First-principles data

rhombohedral AlGa<sub>4</sub>NP<sub>4</sub> (space group R3m), -3% isotropic strain within the (0001) plane | HSE06 | calculated minimum direct band gap 0.741 eV | strain energy 23.69 meV atom⁻¹ | direction-averaged in-plane stress σ<sub>ip</sub> (positive for tension) -7.213 GPa
cubic TiCo<sub>4</sub>Cu (space group F-43m) | MACE-MPA-0 (machine-learned potential) | compression modulus 194 GPa
hexagonal scandium monotelluride (space group P6<sub>3</sub>/mmc), -0.75% isotropic strain within the (10-10) plane | r2SCAN | lattice parameter c 13.65 Å | crystallographic density D<sub>x</sub> 5.680 g/cm3 | average nearest-neighbor distance 2.909 Å | shortest center-to-vertex distance in the Te coordination polyhedron 2.887 Å | maximum distance from Te to its first-shell neighbors 2.986 Å | strain along the (10-10) plane normal 0.816 %; vs experimental value: unstrained ScTe (P63/mmc): a = 4.097, c = 13.602 Å (293 K, diffraction); unstrained ScTe (hexagonal, P63/mmc): density 5.65 g/cm³ (298 K)
rhombohedral Ti<sub>2</sub>MoCo<sub>6</sub>Ni<sub>3</sub> (space group R3m) | HSE06 | calculated VBM–CBM gap 0.00 eV
tetragonal AuBGeS<sub>4</sub> (space group I-4), constrained to the AgBGeS<sub>4</sub> lattice | PBEsol | compression modulus 60 GPa
BaAl2HfO6 (space group R-3) | MACE-MPA-0+D3(BJ) (machine-learned potential) | volume per atom 14.5 Å³ per atom
rhombohedral IrBO<sub>3</sub> (space group R-3c) | HSE06 (remark: doubtful: two programs disagree under PBEsol) | extinction coefficient at 193 nm 0.308
trigonal VFeGaC (space group P-3m1) | MACE-MPA-0 (machine-learned potential) | elastic stiffness constant C<sub>44</sub> 72.69 GPa | isotropic Poisson ratio (VRH) 0.311 | speed of sound (longitudinal, polycrystalline) 6.218 km/s | transverse sound velocity v<sub>t</sub> of the polycrystalline aggregate 3.258 km/s | Debye temperature (elastic) 482.2 K
tetragonal Ti<sub>2</sub>RuNiBi<sub>2</sub> (space group I-42d), +0.8% isotropic strain within the (001) plane | r2SCAN+SOC | directionally averaged hole effective mass (harmonic mean) 0.692 m_0 | strain energy 1.643 meV atom⁻¹ | direction-averaged in-plane stress σ<sub>ip</sub> (positive for tension) 1.691 GPa
monoclinic VMoSe<sub>4</sub> (space group Cm) | r2SCAN+D3(BJ) | heat of formation -0.75 eV atom⁻¹
monoclinic ruthenium(VIII) oxide (space group C2/c) | HSE06+D3 | shortest center-to-vertex distance in the Ru coordination polyhedron 1.670 Å | maximum distance from Ru to its first-shell neighbors 1.670 Å
hexagonal Ba<sub>4</sub>Pt<sub>2</sub>AuZn (space group P-6m2) | r2SCAN+rVV10 | heat of formation -0.60 eV atom⁻¹
Cu3IrCd8 (space group Pm-3m) | r2SCAN+SOC | volume per atom 20.3 Å³ per atom
orthorhombic VRhCoIr (space group Pmmm), -1.6% isotropic strain within the (001) plane | PET-OMat-S (machine-learned potential) | volume per atom 12.7 Å³ per atom
rhombohedral CsIF<sub>2</sub> (space group R-3m) | HSE06 | calculated VBM–CBM gap 3.91 eV
CuSnBi (space group I4mm) | rVV10 (remark: doubtful) | average band velocity magnitude at E<sub>F</sub> 7.932 10⁵ m/s
monoclinic LiH<sub>4</sub>PCO<sub>3</sub> (space group P2<sub>1</sub>/c), uniaxial strain ε = -1.2% along [010] | r2SCAN+D3(BJ) | conduction-band effective mass 0.60 m_0
K2NiF4-type Ca2SiO4 (space group I4/mmm) | PBEsol | conduction-band effective mass 0.61 m_0
orthorhombic CoPdB<sub>2</sub> (space group Pmc2<sub>1</sub>) | SevenNet-l3i5 (machine-learned potential) | lowest zone-centre optic mode frequency (negative when imaginary) 81.65 cm⁻¹
C10H4Cl5NO2S (space group P-1) | BEEF-vdW | conduction-band effective mass 5.90 m_0
orthorhombic Cr<sub>2</sub>CN (space group Ama2) | PBEsol+DMFT | highest long-lived on-site d-electron moment in the paramagnetic (PM) phase 0.224 Bohr magnetons | maximum equal-time d-shell moment 1.882 Bohr magnetons | mass enhancement factor 1.352
Mn4Ru8SbAs3 (space group Pm-3m), -1.5% uniaxial strain along [001] | PBEsol | volume per atom 13.5 Å³ per atom
trigonal Pt<sub>3</sub>Ga<sub>2</sub> (space group P-3m1) | r2SCAN | density of states within about 0.2 eV of the Fermi energy 0.411 states/eV per atom
monoclinic Mg<sub>2</sub>SnGe<sub>2</sub>O<sub>8</sub> (space group C2/m) | G0W0+BSE | RI at 589 nm (incl. excitons) 1.901
tetragonal Ag<sub>2</sub>Bi<sub>2</sub>ZrO<sub>4</sub>Se<sub>2</sub> (space group I4/mmm), -1.5% isotropic strain within the (001) plane | r2SCAN | conduction-band effective mass 0.26 m_0
tetragonal TiW<sub>5</sub>Ge<sub>2</sub> (space group P-4m2), 12 GPa | r2SCAN | density of states within about 0.2 eV of the Fermi energy 0.387 states/eV per atom
cubic Zr<sub>3</sub>Pd (space group Pm-3n) | PBEsol | isotropic Poisson ratio (VRH) 0.392 | speed of sound (longitudinal, polycrystalline) 4.540 km/s | transverse sound velocity v<sub>t</sub> of the polycrystalline aggregate 1.917 km/s | Debye temperature (elastic) 238.7 K
Mg2ScSbO6 (space group R3) | r2SCAN (remark: doubtful) | directionally averaged hole effective mass (harmonic mean) 2.652 m_0
orthorhombic CsCoS<sub>2</sub> (space group Immm) | WC | density of states within about 0.2 eV of the Fermi energy 0.932 states/eV per atom | near-E<sub>F</sub> spin polarization -18.30 % | max. atomic spin moment m<sub>s</sub> 0.823 Bohr magnetons
rhombohedral TlGa<sub>3</sub>Al<sub>3</sub>Sb<sub>7</sub> (space group R3m) | HSE06 (remark: doubtful: it includes the strain energy of another functional's geometry) | heat of formation -0.20 eV atom⁻¹
hexagonal LuCo<sub>3</sub>CuC (space group P6/mmm), +1.6% [0001] uniaxial strain, lateral dimensions fixed | TASK | calculated VBM–CBM gap 0.00 eV
hexagonal KSnAs (space group P6<sub>3</sub>mc) | PBEsol | conduction-band effective mass 0.10 m_0